Relaxed structures from a DFT study of vanadium (V, which isn't a vacancy) on Ga's site in GaP (F-43m)

They can include metastable forms and reference structures, such as a clean host or a free molecule. Learned potentials proposed many of the starting structures, and made any amorphous part.

A periodic cell (Ga26P27V, atomic moments summing to 1.8 μB), relaxed in r2SCAN with forces of up to 0.13 eV/Å left:
54
Lattice="-8.178 0 8.178 0 8.178 8.178 -8.178 8.178 0" pbc="T T T"
Ga -2.717 2.722 0.005
Ga -2.733 0.015 2.727
Ga -5.457 2.737 2.724
Ga -0.006 2.724 2.718
Ga -8.184 5.441 2.741
Ga -2.731 5.459 2.728
P -4.088 4.087 4.092
P -6.818 6.819 4.086
P -9.542 9.541 4.091
Ga -5.449 0.014 5.446
Ga -5.453 5.46 5.447
Ga -8.177 2.723 5.462
Ga -10.904 5.455 5.455
Ga -8.18 8.181 5.453
Ga -10.899 10.91 5.456
Ga -5.455 10.903 5.454
P -6.811 4.094 6.811
P -9.54 6.814 6.817
P -4.088 6.815 6.813
P -12.265 9.542 6.813
P -6.816 9.538 6.82
P -9.538 12.276 6.818
Ga -5.46 2.724 8.172
Ga -13.615 5.443 8.175
Ga -2.741 5.446 8.181
Ga -8.179 5.451 8.177
Ga -10.905 8.181 8.176
Ga -5.451 8.177 8.179
Ga -8.182 10.907 8.177
V -8.17 16.283 8.185
P -9.545 4.095 9.546
P -12.269 6.819 9.541
P -6.818 6.814 9.54
P -15.006 9.538 9.527
P -9.538 9.536 9.541
P -4.096 9.545 9.542
P -12.28 12.255 9.543
P -6.82 12.272 9.536
P -9.563 14.974 9.562
Ga -5.455 5.458 10.903
Ga -13.63 8.195 10.905
Ga -8.178 8.178 10.907
Ga -10.903 10.903 10.901
P -9.544 6.816 12.271
P -12.265 9.55 12.27
P -6.814 9.545 12.264
P -14.993 12.254 12.255
P -9.544 12.253 12.28
P -12.265 15 12.267
Ga -8.174 5.446 13.615
Ga -10.902 8.194 13.635
P -9.522 9.533 15.014
P -12.255 12.251 14.994
P -14.97 14.974 14.972

A periodic cell (Ga26P27V, charge +2), relaxed in HSE06:
54
Lattice="-8.178 0 8.178 0 8.178 8.178 -8.178 8.178 0" pbc="T T T"
Ga -5.424 5.432 0.044
Ga -2.74 2.748 0.056
Ga -5.452 2.742 2.73
Ga -0.052 2.749 2.74
Ga -2.734 5.46 2.735
Ga -5.438 8.153 2.741
Ga -2.756 0.069 2.756
Ga -8.139 5.432 2.753
P -4.087 4.091 4.089
P -6.817 6.823 4.096
P -9.532 9.54 4.108
Ga -5.422 0.069 5.422
Ga -8.126 2.748 5.44
Ga -2.726 2.739 5.449
Ga -0.044 5.433 5.423
Ga -5.445 5.458 5.44
Ga -2.741 8.15 5.439
Ga -10.893 5.462 5.464
Ga -8.173 8.178 5.469
Ga -5.461 10.897 5.462
P -6.818 4.113 6.817
P -9.538 6.819 6.816
P -4.1 6.822 6.816
P -12.245 9.539 6.823
P -6.816 9.543 6.817
P -9.531 12.256 6.821
Ga -5.436 2.751 8.12
Ga -2.754 5.431 8.129
Ga -8.179 5.474 8.179
Ga -10.886 8.177 8.182
Ga -5.468 8.18 8.174
Ga -8.178 10.889 8.18
V -8.167 16.272 8.188
P -9.539 4.11 9.54
P -12.258 6.824 9.541
P -6.814 6.82 9.539
P -15.071 9.495 9.454
P -9.54 9.541 9.541
P -4.109 9.542 9.536
P -12.274 12.26 9.548
P -6.822 12.258 9.535
P -9.548 15.021 9.534
Ga -5.464 5.463 10.893
Ga -8.182 8.177 10.886
Ga -10.893 10.899 10.893
P -6.824 9.54 12.248
P -9.54 6.825 12.26
P -12.264 9.562 12.268
P -14.984 12.259 12.262
P -9.549 12.258 12.277
P -12.266 14.984 12.268
P -12.258 12.257 14.985
P -14.992 15.021 14.993
P -9.446 9.473 15.096

A periodic cell (Ga26P27V, charge +1, net moment 1 μB), relaxed in HSE06:
54
Lattice="-8.178 0 8.178 0 8.178 8.178 -8.178 8.178 0" pbc="T T T"
Ga -2.719 2.727 0.029
Ga -5.414 5.432 0.025
Ga -2.75 0.048 2.742
Ga -5.459 2.742 2.731
Ga -0.028 2.735 2.729
Ga -8.16 5.447 2.739
Ga -2.723 5.457 2.733
P -4.09 4.096 4.09
P -6.813 6.826 4.083
P -9.534 9.541 4.099
Ga -5.431 0.047 5.437
Ga -2.719 2.742 5.446
Ga -0.023 5.445 5.439
Ga -5.457 5.458 5.444
Ga -8.155 2.731 5.453
Ga -10.898 5.459 5.459
Ga -8.174 8.178 5.46
Ga -5.452 10.901 5.461
P -6.819 4.099 6.815
P -9.542 6.821 6.817
P -4.098 6.822 6.803
P -12.246 9.549 6.815
P -6.815 9.542 6.816
P -9.537 12.269 6.822
Ga -5.454 2.731 8.146
Ga -2.763 5.435 8.147
Ga -8.178 5.466 8.177
Ga -10.899 8.18 8.182
Ga -5.458 8.179 8.175
Ga -8.176 10.901 8.178
V -8.167 16.266 8.188
P -9.537 4.102 9.541
P -6.815 6.82 9.541
P -15.026 9.514 9.489
P -9.539 9.543 9.539
P -4.108 9.55 9.541
P -12.281 12.255 9.54
P -6.818 12.271 9.536
P -9.585 14.999 9.533
P -12.259 6.82 9.552
Ga -5.457 5.46 10.897
Ga -13.623 8.182 10.907
Ga -8.181 8.18 10.896
Ga -10.903 10.9 10.896
P -9.541 6.825 12.27
P -6.822 9.543 12.259
P -12.264 9.551 12.271
P -14.986 12.261 12.265
P -9.547 12.259 12.271
P -12.266 14.996 12.269
Ga -10.903 8.18 13.63
P -12.247 12.253 14.994
P -14.953 14.994 14.997
P -9.498 9.499 15.059

A periodic cell (Ga26P27V, charge -1, net moment 3 μB), relaxed in HSE06:
54
Lattice="-8.178 0 8.178 0 8.178 8.178 -8.178 8.178 0" pbc="T T T"
P -4.088 4.084 4.091
P -6.812 6.808 4.092
P -9.541 9.541 4.083
Ga -8.177 8.178 5.447
Ga -2.743 8.176 5.432
Ga -5.457 5.448 5.463
Ga -10.896 10.903 5.459
P -6.813 4.066 6.817
P -9.54 6.807 6.816
P -4.086 6.809 6.82
P -12.272 9.542 6.814
P -6.812 9.543 6.815
P -9.539 12.278 6.817
V -8.203 0.091 8.156
Ga -8.177 5.436 8.178
Ga -10.909 8.178 8.178
Ga -5.447 8.179 8.18
Ga -13.632 10.888 8.21
Ga -8.175 10.917 8.18
Ga -10.885 13.65 8.205
P -9.537 4.067 9.543
P -12.264 6.808 9.544
P -6.814 6.807 9.544
P -9.541 9.544 9.543
P -4.079 9.54 9.544
P -12.261 12.269 9.534
P -6.811 12.278 9.545
P -9.52 15.005 9.532
P -14.946 9.526 9.589
Ga -10.894 5.447 10.899
Ga -13.617 8.182 10.918
Ga -8.176 8.181 10.909
Ga -16.324 10.889 10.903
Ga -10.909 10.909 10.914
Ga -5.456 10.9 10.899
Ga -13.623 13.621 10.91
Ga -8.199 13.65 10.89
Ga -10.887 16.331 10.891
P -9.534 6.807 12.268
P -12.267 9.535 12.267
P -6.81 9.54 12.277
P -14.999 12.27 12.273
P -9.533 12.275 12.26
P -12.266 15.001 12.268
Ga -13.621 10.91 13.625
Ga -8.204 10.902 13.622
Ga -16.328 13.65 13.649
Ga -10.909 13.621 13.626
Ga -13.643 16.331 13.648
P -9.619 9.57 14.913
P -12.274 12.275 15.002
P -15.003 15.006 15.015
Ga -10.91 10.903 16.33
Ga -13.644 13.651 16.336

A periodic cell (Ga26P27V, charge -4), relaxed in HSE06:
54
Lattice="-8.178 0 8.178 0 8.178 8.178 -8.178 8.178 0" pbc="T T T"
P -4.084 4.077 4.093
P -6.815 6.789 4.054
P -9.554 9.52 4.061
Ga -8.175 8.163 5.415
Ga -5.462 5.447 5.468
Ga -2.702 8.105 5.472
Ga -10.9 10.868 5.463
P -6.804 4.056 6.821
P -9.554 6.804 6.805
P -4.069 6.76 6.843
P -12.305 9.52 6.806
P -6.806 9.527 6.806
P -9.55 12.263 6.809
Ga -8.183 5.425 8.174
Ga -10.943 8.165 8.181
Ga -5.429 8.16 8.176
Ga -8.175 10.916 8.179
Ga -2.756 10.912 8.159
Ga -13.675 10.825 8.262
Ga -10.812 13.656 8.28
P -9.341 15.118 9.356
P -12.308 6.791 9.537
P -15.087 9.388 9.457
P -9.549 9.529 9.547
P -12.277 12.254 9.519
P -9.537 4.055 9.552
P -6.805 6.789 9.55
P -4.065 9.516 9.554
P -6.806 12.272 9.552
Ga -8.254 13.679 10.822
Ga -10.81 16.226 10.818
Ga -10.893 5.451 10.89
Ga -13.671 8.226 10.869
Ga -8.181 8.16 10.925
Ga -16.281 10.825 10.867
Ga -10.934 10.904 10.926
Ga -5.453 10.869 10.901
Ga -13.602 13.594 10.93
P -9.552 12.29 12.242
P -9.513 6.759 12.284
P -12.262 9.5 12.271
P -6.803 9.517 12.286
P -15.009 12.252 12.255
P -12.278 15.047 12.257
Ga -13.606 10.905 13.601
Ga -8.19 10.914 13.595
Ga -10.939 13.617 13.596
Ga -16.258 13.651 13.718
Ga -13.725 16.225 13.722
P -9.68 9.646 14.843
P -12.292 12.291 14.989
P -15.194 15.119 15.187
V -8.337 8.404 16.202
Ga -13.723 13.682 16.275

A periodic cell (Ga26P27V, charge -4), relaxed in HSE06 with forces of up to 0.10 eV/Å left:
54
Lattice="-8.178 0 8.178 0 8.178 8.178 -8.178 8.178 0" pbc="T T T"
P -4.089 4.088 4.091
P -6.821 6.804 4.068
P -9.546 9.533 4.08
Ga -2.75 8.127 5.418
Ga -8.175 8.161 5.438
Ga -5.473 5.443 5.461
Ga -10.901 10.899 5.458
P -6.823 4.054 6.814
P -9.553 6.794 6.808
P -4.09 6.786 6.822
P -12.275 9.532 6.812
P -6.813 9.54 6.811
P -9.544 12.273 6.819
Ga -8.182 5.426 8.175
Ga -10.923 8.155 8.182
Ga -5.447 8.165 8.178
Ga -13.661 10.845 8.218
Ga -8.175 10.911 8.183
Ga -2.737 10.892 8.174
Ga -10.865 13.645 8.227
P -9.529 4.05 9.545
P -12.279 6.794 9.54
P -6.815 6.793 9.536
P -15.023 9.448 9.507
P -9.543 9.529 9.543
P -4.08 9.531 9.548
P -12.281 12.252 9.529
P -9.464 15.051 9.462
P -6.81 12.271 9.551
Ga -10.884 5.432 10.896
Ga -13.648 8.198 10.882
Ga -8.18 8.157 10.919
Ga -16.299 10.841 10.885
Ga -10.922 10.892 10.918
Ga -5.451 10.881 10.91
Ga -13.628 13.602 10.913
Ga -8.222 13.658 10.856
Ga -10.868 16.289 10.873
P -9.541 12.286 12.234
P -9.531 6.78 12.275
P -12.286 9.523 12.251
P -6.81 9.522 12.28
P -15.006 12.262 12.259
P -12.277 14.992 12.267
Ga -13.616 10.902 13.612
Ga -8.195 10.902 13.589
Ga -10.921 13.598 13.622
Ga -16.298 13.649 13.686
Ga -13.666 16.285 13.68
P -9.708 9.645 14.806
P -12.285 12.269 15.003
P -15.069 15.054 15.093
V -8.325 8.363 16.205
Ga -13.667 13.648 16.316

A periodic cell (Ga26P27V, charge -3, net moment 5 μB), relaxed in HSE06:
54
Lattice="-8.178 0 8.178 0 8.178 8.178 -8.178 8.178 0" pbc="T T T"
P -4.088 4.093 4.087
P -6.813 6.821 4.073
P -9.543 9.544 4.089
Ga -8.166 8.177 5.448
Ga -5.466 5.463 5.462
Ga -10.907 10.901 5.465
P -6.819 4.089 6.817
P -9.547 6.816 6.819
P -4.075 6.821 6.811
P -12.288 9.543 6.814
P -6.812 9.561 6.813
P -9.55 12.282 6.818
V -8.106 0.025 8.133
Ga -8.176 5.444 8.18
Ga -10.926 8.174 8.178
Ga -5.447 8.178 8.169
Ga -13.667 10.883 8.217
Ga -8.176 10.921 8.178
Ga -10.881 13.656 8.216
P -9.543 4.071 9.547
P -12.285 6.814 9.542
P -6.817 6.82 9.544
P -9.548 9.542 9.548
P -4.083 9.544 9.543
P -12.273 12.269 9.531
P -6.818 12.287 9.547
P -9.512 15.029 9.504
P -14.991 9.553 9.579
Ga -10.898 5.455 10.896
Ga -13.65 8.221 10.889
Ga -8.176 8.174 10.924
Ga -16.314 10.887 10.904
Ga -10.923 10.907 10.92
Ga -5.465 10.905 10.902
Ga -13.632 13.621 10.911
Ga -8.22 13.663 10.876
Ga -10.876 16.322 10.879
P -9.543 6.812 12.286
P -12.26 9.53 12.265
P -6.813 9.544 12.286
P -14.993 12.269 12.261
P -9.536 12.269 12.271
P -12.26 14.999 12.258
Ga -13.613 10.909 13.615
Ga -16.318 13.631 13.639
Ga -10.915 13.619 13.63
Ga -10.884 8.223 13.652
Ga -8.22 10.883 13.661
Ga -13.653 16.308 13.651
P -9.559 9.539 14.995
P -12.253 12.258 14.999
P -14.984 14.94 14.985
Ga -10.888 10.878 16.317
Ga -13.635 13.631 16.319

A periodic cell (Ga26P27V, charge -3, net moment 3 μB), relaxed in HSE06:
54
Lattice="-8.178 0 8.178 0 8.178 8.178 -8.178 8.178 0" pbc="T T T"
P -4.094 4.095 4.094
P -6.821 6.821 4.079
P -9.542 9.551 4.075
Ga -8.176 8.179 5.443
Ga -5.463 5.464 5.459
Ga -10.908 10.893 5.46
P -6.814 4.09 6.815
P -9.542 6.821 6.818
P -4.077 6.82 6.817
P -12.288 9.539 6.819
P -6.811 9.553 6.812
P -9.541 12.274 6.811
V -8.148 0.055 8.167
Ga -8.18 5.438 8.182
Ga -10.917 8.173 8.186
Ga -5.442 8.179 8.176
Ga -13.647 10.9 8.222
Ga -8.178 10.908 8.178
Ga -10.879 13.64 8.207
P -12.282 6.812 9.536
P -6.816 6.823 9.542
P -9.549 9.553 9.549
P -4.071 9.551 9.54
P -12.266 12.276 9.538
P -6.812 12.276 9.539
P -9.502 14.989 9.503
P -9.547 4.09 9.551
P -14.966 9.564 9.584
Ga -10.905 5.457 10.903
Ga -13.641 8.201 10.893
Ga -8.185 8.174 10.914
Ga -16.317 10.9 10.89
Ga -10.924 10.906 10.924
Ga -5.46 10.896 10.903
Ga -13.627 13.619 10.907
Ga -8.209 13.641 10.879
Ga -10.863 16.314 10.865
P -9.535 6.81 12.279
P -12.267 9.534 12.273
P -6.818 9.541 12.286
P -14.991 12.269 12.257
P -9.541 12.272 12.269
P -12.259 15.012 12.262
Ga -10.886 8.201 13.639
Ga -13.615 10.908 13.618
Ga -8.222 10.899 13.646
Ga -16.321 13.627 13.64
Ga -10.908 13.616 13.628
Ga -13.665 16.299 13.661
P -9.568 9.552 14.969
P -12.251 12.264 14.998
P -15.023 14.954 15.018
Ga -10.877 10.894 16.317
Ga -13.643 13.63 16.32

A periodic cell (Ga26P27V, charge -2, net moment 2 μB), relaxed in HSE06 with forces of up to 0.14 eV/Å left:
54
Lattice="-8.178 0 8.178 0 8.178 8.178 -8.178 8.178 0" pbc="T T T"
P -4.085 4.083 4.09
P -6.818 6.8 4.076
P -9.541 9.535 4.068
Ga -8.176 8.177 5.436
Ga -2.737 8.177 5.443
Ga -10.909 10.872 5.447
Ga -5.455 5.453 5.458
Ga -8.148 13.636 5.5
P -6.813 4.079 6.817
P -9.542 6.816 6.813
P -4.073 6.798 6.826
P -12.288 9.535 6.815
P -6.81 9.538 6.814
P -9.549 12.25 6.807
V -8.203 0.158 8.153
Ga -8.179 5.444 8.18
Ga -10.919 8.176 8.179
Ga -5.432 8.178 8.18
Ga -13.625 10.898 8.209
Ga -8.176 10.908 8.181
Ga -10.854 13.635 8.21
Ga -5.495 13.636 8.151
P -9.542 4.075 9.544
P -12.28 6.802 9.538
P -6.809 6.815 9.543
P -9.542 9.537 9.547
P -12.26 12.286 9.541
P -9.446 15.014 9.457
P -4.064 9.532 9.55
P -14.942 9.554 9.596
P -6.801 12.25 9.555
Ga -10.897 5.455 10.9
Ga -13.622 8.186 10.913
Ga -8.176 8.174 10.921
Ga -16.326 10.9 10.912
Ga -10.908 10.914 10.913
Ga -5.444 10.871 10.913
Ga -13.616 13.629 10.919
Ga -8.204 13.635 10.861
Ga -10.849 16.28 10.858
P -9.532 6.801 12.284
P -12.264 9.538 12.267
P -6.808 9.53 12.289
P -14.99 12.286 12.276
P -9.54 12.294 12.258
P -12.268 15.027 12.268
Ga -13.619 10.912 13.626
Ga -8.198 10.911 13.609
Ga -10.917 13.632 13.617
Ga -13.678 16.28 13.684
P -9.623 9.602 14.903
P -12.275 12.293 14.994
P -15.078 15.013 15.087
Ga -10.922 10.908 16.332

A periodic cell (Ga26P27V, charge -2, net moment 4 μB), relaxed in HSE06:
54
Lattice="-8.178 0 8.178 0 8.178 8.178 -8.178 8.178 0" pbc="T T T"
P -4.084 4.08 4.09
P -6.82 6.81 4.073
P -9.54 9.542 4.076
Ga -8.176 8.176 5.438
Ga -5.453 5.463 5.452
Ga -10.893 10.897 5.463
P -6.81 4.087 6.812
P -9.542 6.808 6.813
P -4.072 6.808 6.818
P -12.28 9.54 6.817
P -6.81 9.538 6.813
P -9.536 12.277 6.819
V -8.178 0.06 8.177
Ga -8.177 5.443 8.182
Ga -10.917 8.175 8.18
Ga -5.433 8.179 8.177
Ga -13.649 10.898 8.218
Ga -8.177 10.91 8.18
Ga -10.88 13.642 8.219
P -9.547 4.083 9.546
P -12.285 6.811 9.537
P -6.805 6.813 9.545
P -9.544 9.537 9.547
P -4.073 9.544 9.547
P -12.272 12.266 9.537
P -6.818 12.281 9.538
P -9.516 14.982 9.519
P -14.968 9.561 9.57
Ga -10.902 5.466 10.9
Ga -13.649 8.213 10.888
Ga -8.177 8.175 10.918
Ga -16.316 10.898 10.887
Ga -10.918 10.91 10.919
Ga -5.462 10.901 10.895
Ga -13.619 13.619 10.916
Ga -8.221 13.641 10.884
Ga -10.869 16.315 10.872
P -9.538 6.811 12.284
P -12.266 9.53 12.266
P -6.812 9.541 12.281
P -14.994 12.264 12.263
P -9.539 12.263 12.275
P -12.267 15.019 12.267
Ga -10.887 8.212 13.647
Ga -13.614 10.908 13.615
Ga -8.215 10.898 13.649
Ga -16.316 13.641 13.649
Ga -10.915 13.62 13.619
Ga -13.663 16.315 13.664
P -9.567 9.561 14.962
P -12.261 12.264 14.995
P -15.019 14.981 15.013
Ga -10.885 10.896 16.315
Ga -13.652 13.643 16.312

A periodic cell (Ga26P27V, charge +2), relaxed in DD-RSH-CAM with forces of up to 0.15 eV/Å left:
54
Lattice="-8.178 0 8.178 0 8.178 8.178 -8.178 8.178 0" pbc="T T T"
Ga -5.425 5.434 0.045
Ga -2.734 2.742 0.054
Ga -5.453 2.741 2.729
Ga -0.051 2.744 2.734
Ga -2.733 5.461 2.735
Ga -5.442 8.158 2.737
Ga -2.754 0.072 2.753
Ga -8.139 5.434 2.752
P -4.087 4.091 4.089
P -6.816 6.825 4.095
P -9.53 9.541 4.109
Ga -5.425 0.072 5.424
Ga -8.129 2.741 5.447
Ga -2.725 2.739 5.449
Ga -0.044 5.436 5.425
Ga -5.445 5.459 5.441
Ga -2.736 8.155 5.445
Ga -10.892 5.461 5.465
Ga -8.172 8.178 5.469
Ga -5.461 10.896 5.462
P -6.818 4.113 6.816
P -9.538 6.819 6.816
P -4.099 6.825 6.814
P -12.244 9.541 6.824
P -6.816 9.543 6.817
P -9.531 12.257 6.822
Ga -5.442 2.745 8.121
Ga -2.752 5.434 8.128
Ga -8.179 5.473 8.179
Ga -10.886 8.176 8.182
Ga -5.468 8.179 8.174
Ga -8.178 10.888 8.18
V -8.167 16.27 8.188
P -15.078 9.485 9.447
P -9.539 4.11 9.54
P -12.259 6.827 9.543
P -6.815 6.82 9.538
P -9.54 9.542 9.541
P -4.111 9.543 9.534
P -12.274 12.259 9.547
P -6.823 12.259 9.535
P -9.54 15.028 9.528
Ga -5.464 5.462 10.892
Ga -8.182 8.177 10.886
Ga -10.894 10.898 10.894
P -6.826 9.541 12.248
P -9.541 6.828 12.261
P -12.264 9.559 12.268
P -14.985 12.258 12.261
P -9.547 12.257 12.277
P -12.266 14.985 12.268
P -12.258 12.256 14.987
P -14.999 15.027 15
P -9.44 9.464 15.102

A periodic cell (Ga26P27V, charge +2, net moment 2 μB), relaxed in DD-RSH-CAM:
54
Lattice="-8.178 0 8.178 0 8.178 8.178 -8.178 8.178 0" pbc="T T T"
Ga -2.712 2.728 0.024
Ga -5.415 5.433 0.025
Ga -2.757 0.05 2.75
Ga -5.457 2.741 2.737
Ga -0.028 2.743 2.728
Ga -8.162 5.445 2.737
P -4.087 4.095 4.088
P -6.826 6.824 4.084
P -9.533 9.538 4.096
Ga -5.423 0.049 5.43
Ga -2.723 2.74 5.443
Ga -0.021 5.446 5.439
Ga -5.455 5.476 5.437
Ga -8.152 2.74 5.456
Ga -10.901 5.453 5.46
Ga -8.181 8.193 5.462
P -6.813 4.109 6.81
P -9.542 6.804 6.812
P -4.104 6.816 6.813
P -12.249 9.546 6.817
P -6.815 9.537 6.816
P -9.539 12.254 6.816
Ga -5.461 2.736 8.149
Ga -2.759 5.435 8.149
Ga -8.179 5.472 8.18
Ga -10.894 8.192 8.174
Ga -5.459 8.195 8.181
Ga -8.179 10.909 8.179
V -8.165 16.251 8.188
P -9.545 4.106 9.546
P -12.254 6.818 9.543
P -6.809 6.805 9.541
P -15.032 9.531 9.495
P -9.542 9.535 9.541
P -4.107 9.55 9.541
P -12.279 12.248 9.532
P -6.815 12.254 9.538
P -9.598 14.981 9.554
Ga -10.9 5.479 10.917
Ga -5.456 5.453 10.898
Ga -13.629 8.189 10.901
Ga -8.174 8.191 10.892
Ga -10.904 10.916 10.896
P -9.532 6.83 12.273
P -12.264 9.543 12.267
P -6.824 9.536 12.261
P -14.988 12.252 12.267
P -9.543 12.252 12.271
P -12.267 14.977 12.268
Ga -10.903 8.19 13.64
Ga -13.627 10.912 13.637
P -9.491 9.515 15.05
P -12.251 12.242 15.002
P -14.938 14.974 14.977

A periodic cell (Ga26P27V, charge +1, net moment 1 μB), relaxed in DD-RSH-CAM:
54
Lattice="-8.178 0 8.178 0 8.178 8.178 -8.178 8.178 0" pbc="T T T"
Ga -2.717 2.725 0.025
Ga -5.409 5.428 0.027
Ga -2.752 0.055 2.743
Ga -5.459 2.741 2.73
Ga -0.028 2.736 2.729
Ga -8.16 5.447 2.74
Ga -2.723 5.457 2.734
P -4.09 4.095 4.09
P -6.812 6.828 4.082
P -9.532 9.542 4.102
Ga -5.429 0.054 5.435
Ga -2.72 2.741 5.447
Ga -0.024 5.446 5.438
Ga -5.457 5.458 5.443
Ga -8.156 2.731 5.454
Ga -10.896 5.458 5.46
Ga -8.173 8.177 5.461
Ga -5.452 10.9 5.461
P -6.818 4.099 6.814
P -9.541 6.821 6.818
P -4.097 6.825 6.8
P -6.815 9.543 6.817
P -12.245 9.551 6.817
P -9.537 12.269 6.822
Ga -5.455 2.731 8.149
Ga -2.767 5.433 8.146
Ga -8.178 5.463 8.177
Ga -10.899 8.178 8.183
Ga -5.458 8.178 8.174
Ga -8.177 10.9 8.178
V -8.166 16.252 8.188
P -9.538 4.101 9.54
P -6.816 6.82 9.539
P -15.035 9.525 9.484
P -9.54 9.544 9.539
P -4.11 9.552 9.538
P -12.281 12.255 9.541
P -6.819 12.272 9.536
P -9.595 14.987 9.542
P -12.26 6.822 9.554
Ga -5.459 5.459 10.896
Ga -13.629 8.188 10.901
Ga -8.182 8.179 10.895
Ga -10.903 10.899 10.896
P -9.542 6.828 12.271
P -12.264 9.549 12.271
P -6.824 9.545 12.257
P -14.986 12.26 12.265
P -9.547 12.259 12.271
P -12.266 14.993 12.269
Ga -10.898 8.188 13.636
P -12.247 12.251 14.993
P -14.942 14.98 14.989
P -9.489 9.509 15.064

A periodic cell (Ga26P27V, charge +1, net moment 3 μB), relaxed in DD-RSH-CAM with forces of up to 0.10 eV/Å left:
54
Lattice="-8.178 0 8.178 0 8.178 8.178 -8.178 8.178 0" pbc="T T T"
Ga -2.739 0.014 2.737
Ga -5.45 2.742 2.726
Ga -8.18 5.452 2.739
P -4.09 4.101 4.089
P -6.811 6.816 4.087
P -9.545 9.542 4.094
Ga -5.439 0.015 5.441
Ga -2.728 2.743 5.45
Ga -8.18 8.191 5.449
Ga -8.183 2.726 5.458
Ga -10.903 5.455 5.451
Ga -5.461 5.465 5.459
P -6.822 4.084 6.819
P -9.545 6.813 6.812
P -4.09 6.819 6.809
P -12.259 9.542 6.812
P -6.815 9.537 6.813
P -9.541 12.264 6.816
Ga -10.896 2.728 8.179
Ga -5.455 2.73 8.175
Ga -13.612 5.45 8.18
Ga -8.177 5.47 8.177
Ga -2.743 5.452 8.173
Ga -10.905 8.192 8.179
Ga -5.453 8.191 8.178
Ga -8.177 10.917 8.177
V -8.169 16.282 8.187
P -9.532 4.086 9.536
P -12.265 6.815 9.546
P -6.812 6.812 9.546
P -9.54 9.539 9.542
P -4.094 9.54 9.542
P -14.997 9.551 9.535
P -12.27 12.254 9.537
P -6.815 12.265 9.542
P -9.582 14.963 9.576
Ga -8.177 2.729 10.902
Ga -10.895 5.463 10.898
Ga -5.452 5.455 10.905
Ga -13.632 8.206 10.899
Ga -8.177 8.193 10.907
Ga -10.907 10.912 10.906
P -9.542 6.815 12.268
P -12.266 9.53 12.27
P -6.811 9.543 12.263
P -14.996 12.255 12.265
P -9.537 12.252 12.27
P -12.266 14.989 12.268
Ga -8.179 5.451 13.618
Ga -10.895 8.207 13.638
Ga -13.627 10.913 13.628
P -9.53 9.542 15.008
P -12.26 12.253 14.997
P -14.953 14.962 14.957

A periodic cell (Ga26P27V, charge -1, net moment 3 μB), relaxed in DD-RSH-CAM:
54
Lattice="-8.178 0 8.178 0 8.178 8.178 -8.178 8.178 0" pbc="T T T"
Ga -5.436 8.18 2.743
P -4.088 4.084 4.091
P -6.812 6.806 4.092
P -9.543 9.541 4.083
Ga -8.178 8.178 5.446
Ga -2.747 8.173 5.429
Ga -5.457 5.446 5.463
Ga -10.896 10.902 5.458
P -6.812 4.065 6.819
P -9.54 6.809 6.816
P -4.086 6.806 6.821
P -12.273 9.542 6.812
P -6.813 9.543 6.816
P -9.54 12.278 6.816
V -8.208 0.102 8.151
Ga -8.177 5.436 8.178
Ga -10.91 8.178 8.178
Ga -5.446 8.179 8.18
Ga -13.629 10.89 8.211
Ga -8.176 10.917 8.18
Ga -10.886 13.646 8.207
P -9.535 4.067 9.544
P -12.263 6.806 9.544
P -6.814 6.808 9.543
P -9.541 9.543 9.542
P -4.078 9.539 9.546
P -12.261 12.269 9.536
P -6.81 12.277 9.546
P -9.528 14.995 9.54
P -14.936 9.54 9.599
Ga -10.893 5.445 10.899
Ga -8.176 8.18 10.91
Ga -16.323 10.891 10.906
Ga -10.908 10.909 10.912
Ga -5.455 10.899 10.9
Ga -13.624 13.621 10.909
Ga -8.199 13.647 10.892
Ga -10.889 16.327 10.893
P -9.533 6.805 12.268
P -12.268 9.537 12.266
P -6.808 9.539 12.278
P -14.998 12.271 12.273
P -9.534 12.276 12.26
P -12.266 14.998 12.268
Ga -13.622 10.909 13.626
Ga -8.201 10.906 13.617
Ga -16.325 13.646 13.648
Ga -10.908 13.622 13.626
Ga -13.641 16.328 13.646
P -9.634 9.588 14.898
P -12.274 12.276 15.001
P -14.994 14.996 15.008
Ga -10.915 10.906 16.333
Ga -13.642 13.647 16.336

A periodic cell (Ga26P27V, charge -2, net moment 4 μB), relaxed in DD-RSH-CAM:
54
Lattice="-8.178 0 8.178 0 8.178 8.178 -8.178 8.178 0" pbc="T T T"
P -4.09 4.09 4.09
P -6.822 6.804 4.072
P -9.542 9.544 4.073
Ga -8.175 8.179 5.437
Ga -5.458 5.465 5.46
Ga -10.9 10.896 5.458
P -6.813 4.081 6.813
P -9.546 6.817 6.811
P -4.071 6.807 6.822
P -12.287 9.543 6.814
P -6.808 9.545 6.81
P -9.542 12.276 6.813
V -8.172 0.072 8.184
Ga -8.177 5.449 8.178
Ga -10.92 8.18 8.18
Ga -5.436 8.18 8.177
Ga -13.649 10.898 8.219
Ga -8.177 10.915 8.179
Ga -10.876 13.641 8.216
P -9.541 4.083 9.543
P -12.286 6.805 9.534
P -6.81 6.818 9.547
P -9.547 9.545 9.547
P -4.068 9.544 9.543
P -12.27 12.268 9.536
P -6.813 12.279 9.543
P -9.52 14.987 9.52
P -14.951 9.557 9.587
Ga -10.9 5.464 10.896
Ga -13.639 8.195 10.898
Ga -8.179 8.182 10.92
Ga -16.317 10.898 10.886
Ga -10.919 10.912 10.923
Ga -5.457 10.897 10.896
Ga -13.621 13.618 10.912
Ga -8.219 13.64 10.877
Ga -10.874 16.313 10.876
P -9.533 6.803 12.281
P -12.265 9.526 12.27
P -6.811 9.546 12.285
P -14.997 12.268 12.261
P -9.534 12.266 12.274
P -12.265 15.011 12.269
Ga -10.891 8.196 13.637
Ga -13.612 10.913 13.614
Ga -10.912 13.614 13.623
Ga -8.219 10.894 13.651
Ga -16.318 13.639 13.655
Ga -13.66 16.313 13.657
P -9.578 9.551 14.954
P -12.261 12.266 15.002
P -15.017 14.987 15.012
Ga -10.88 10.896 16.315
Ga -13.66 13.641 16.315
